Calculated properties

Formula	Symmetry	Case	Functional	Calculated E$_{gap}$ [eV]	measured
As2 Ba1 Ni2	C2/m	+2% (001) biaxial strain	LDA	0.00	unstrained As2 Ba1 Ni2 (C2/m): band gap = 0 eV (a metal, no gap)
ordered CoGe$_{0.25}$Si$_{0.75}$	P2$_1$	+0.5% uniaxial strain parallel to [001]	LDA	0.00	-
Hf3W3Ga2	R32	+1.5% biaxial strain in the (0001) plane, other dimensions held	RPBE	0.00	-
ordered Ge$_{0.5}$Si$_{0.5}$O$_2$	C2	+4.5% strain along [001], no Poisson relaxation	PBE	4.34	-